First-principles data

HSE06+D3 gives BiSBr [P21/m] (-1.6% biaxial strain in the (100) plane) a frequency of the lowest Γ-point optical mode (negative values denote imaginary frequencies) of 39.89 cm⁻¹.
r2SCAN+SOC gives TaV$_4$ [I4/m, no. 87] a volume per atom of 14 A^3/atom.
rMS-RPBEl predicts that Sc$_3$AlN$_4$ [Pm-3m, no. 221] has a volume per atom of 11 A^3/atom.
HSE06 gives Ca2IrRhN2 [Pmmm] (on the lattice of Sr2IrRhN2) a computed E$_{gap}$ of 0.0 eV.
AM05 gives Ti$_4$TaW$_3$Al$_2$ [P4mm, no. 99] an average DOS within approximately ±0.2 eV of the Fermi level of 0.765 states/eV per atom.
HSE06 predicts that HfRu$_2$B$_2$ [I4/mmm, no. 139] (at 8 GPa) has an average DOS within approximately ±0.2 eV of the Fermi level of 0.344 states/eV per atom.
HSEsol predicts that Ru2CuAl [P4/mmm] (remark: doubtful) has an average Fermi velocity of 5.144 10⁵ m/s.
r2SCAN0 predicts that AlVO$_4$ (aluminium vanadate) [Cmcm, no. 63] has a computed E$_{gap}$ of 5.7 eV.
HSE12 predicts that ZnGa2GeN4 [Pmm2] has a computed lowest direct band-gap energy E$_{dir}$ of 2.253 eV. Measurements on ZnGa2GeN4 (alloy, P63mc) find a band gap of 3.02 eV.
PET-OMat-S (machine-learned potential) predicts that In$_6$P$_2$AsSb$_3$ [P3m1, no. 156] has a formation energy of -0.1 eV/atom.
r2SCAN predicts that K$_4$GaBr$_5$ [I4, no. 79] (+3% (001) biaxial strain, out-of-plane dimension fixed) has an average nearest-neighbor distance of 3.177 Å, a shortest Ga–X distance (X in the first shell) of 2.746 Å and a longest Ga–X distance (X = first-shell neighbor) of 3.337 Å.
HSE06 predicts that BaPdSiGe2 [I4mm] (+1% biaxial strain in the (100) plane) has a volume per atom of 21 A^3/atom.
PET-OMAD-S (machine-learned potential) gives Sc$_2$CdSi$_2$ [P4/mbm, no. 127] a volume per atom of 18 A^3/atom.
PBEsol gives Rh$_7$Ga [Fm-3m, no. 225] a frequency of the lowest Γ-point optical mode (negative values denote imaginary frequencies) of 113.2 cm⁻¹.
r2SCAN+D3(BJ)-ATM predicts that Na$_3$InI$_5$Cl [P1, no. 1] has a volume per atom of 35 A^3/atom.
OFR2 predicts that Zr$_6$NiGa$_2$ [P-62m, no. 189] (at 4 GPa) has a volume per atom of 19 A^3/atom.